First-principles data

HSE06 gives MgBeC in P63/mmc a calculated band gap of 1.21 eV.
DD-r2SCANH with spin-orbit coupling gives BaMg3Ga2Ge2O10Cl2 in P-1 a calculated band gap of 7.49 eV.
HSE06 gives Bi9VO16 in P4/n, #85 a calculated band gap of 3.62 eV.
HSE06 gives TaSbO5 in Cc, #9 a calculated band gap of 4.14 eV.
HSE06 predicts that Cu3Ga2IrO6 in C2/m, #12 has a calculated band gap of 2.32 eV.
r2SCANh gives CeY2Nb3O12 in C2/c a calculated band gap of 1.97 eV.
HSE06 predicts that ordered GeTe0.5Se0.5 in R-3m, #166 has a calculated band gap of 0.48 eV.
GW (G0W0@r2SCAN) gives Ta2Mo2O11 in R-3m, #166 a calculated band gap of 4.57 eV.
HSE06 predicts that SrN2 in I4/mmm has a calculated band gap of 0.91 eV.
HSE06 predicts that MgSnO2(OH)2 in P2_1/c, #14 has a calculated band gap of 4.67 eV.
r2SCAN predicts that Ti7N8 in P-43m has a calculated band gap of 0.00 eV.
DD-r2SCANH with spin-orbit coupling gives Cu2CdSiSe4 in I-42m a calculated band gap of 1.46 eV.
HSE06 predicts that Na2BeI4 in I-42m, #121 has a calculated band gap of 5.05 eV.
HSE06 gives Hg2Cd3TeS4 in I-4m2, #119 a calculated band gap of 0.67 eV.
HSE06 predicts that K8PdI6 in Fm-3m has a calculated band gap of 1.75 eV.
GW (G0W0@r2SCAN) gives Sc2TeSe2 in Fddd, #70 (start: r²SCAN) a calculated band gap of 1.23 eV.
In the lab, GeSe (Pnma) shows a band gap of 1.0 eV (single crystal, optical absorption). HSE06 predicts that germanium(II) selenide (GeSe) in R-3m, #166 has a calculated band gap of 0.66 eV.
In the lab, MgSe (zinc blende, F-43m) shows a band gap of 4.05 eV (300 K). r2SCAN+rVV10 predicts that MgSe in I4/m (no spin) has a calculated band gap of 2.31 eV.
HSE06 predicts that Sr3ZrGe2O9 in P-3m1, #164 has a calculated band gap of 4.39 eV.
HSE06 gives Ag2Au3Sc5O10 in C2/m, #12 a calculated band gap of 3.11 eV.
HSE06 predicts that In3Ga5O9N2 in P3m1, #156 has a calculated band gap of 2.39 eV.
HSE06 gives SrZn4Se5 in P2_13, #198 a calculated band gap of 2.47 eV.
HSE06 gives SrCa2(O2)3 in C2/c a calculated band gap of 5.11 eV.
PBEsol predicts that Y2NiSi3 in Fddd has a calculated band gap of 0.00 eV.
HSE06 predicts that β-bismuth(III) fluoride has a calculated band gap of 6.17 eV.
HSE06 predicts that Bi4Nb4O15Cl2 in P-1, #2 has a calculated band gap of 3.49 eV.
When WS2 (P63/mmc) is measured, the band gap is 1.35 eV (indirect, bulk). DD-r2SCANH with spin-orbit coupling gives tungstenite (tungsten(IV) sulfide) in P6_3/mmc, #194 a calculated band gap of 1.56 eV.
HSE06 predicts that strontium monouranate (SrUO4) in Cmmm, #65 has a calculated band gap of 3.84 eV.
r2SCAN predicts that TiNbN2 in C2/m has a calculated band gap of 0.00 eV.
HSE06 predicts that MgPt(BO3)2 in R-3, #148 has a calculated band gap of 4.12 eV.
HSE06 predicts that Ba3Sc2H6O3 in R-3c, #167 has a calculated band gap of 3.63 eV.
HSE06 predicts that La6PtBr10 in P-1 has a calculated band gap of 0.71 eV.